DFT results

When NbZr$_2$N$_3$ [Cmcm] is calculated with TPSS (remark: doubtful: it includes the strain energy of another functional's geometry), the energy relative to the I4/mmm order is 3.388 meV/atom.

We ran PBE on HfBaO$_2$S [P4/mmm] (P = 3 GPa) and found that its elastic constant C33 is 213.8 GPa and its elastic constant C44 is 46.76 GPa.

When BeHg2Cd2Te5 [R3m] (on the lattice of BeHg2Zn2Te5) is calculated with PBEsol+D3(BJ), the calculated smallest direct gap is 0.650 eV.

We ran PBE on Ir$_4$InCuO$_8$ [F$\bar{4}$3m] and found that its lattice constant a is 8.878 Å, its density is 10.21 g/cm³ and its mean distance to the nearest neighbour is 2.094 Å.

When wurtzite CdS [P63mc] is calculated with r²SCAN, the volume is 25 Å³ per atom. In experiments on it, the volume is 25.12 Å³/atom (diffraction).

When SnZrPb$_2$O$_6$ [R3m] is calculated with MACE-MPA-0 (machine-learned potential) (remark: without LO-TO splitting), the highest zone-center phonon frequency is 718 cm⁻¹.

When theta-TaN (+3% equibiaxial strain in (0001), other strain components zero) is calculated with PBE (remark: without LO-TO splitting), the highest zone-center phonon frequency is 472 cm⁻¹.

When SnTiPbSrO$_6$ [R3m] (-1.5% [0001] uniaxial strain) is calculated with PBE, the energy relative to the unstrained cell is 1.812 meV/atom and the uniaxial stress, positive in tension is -2.618 GPa.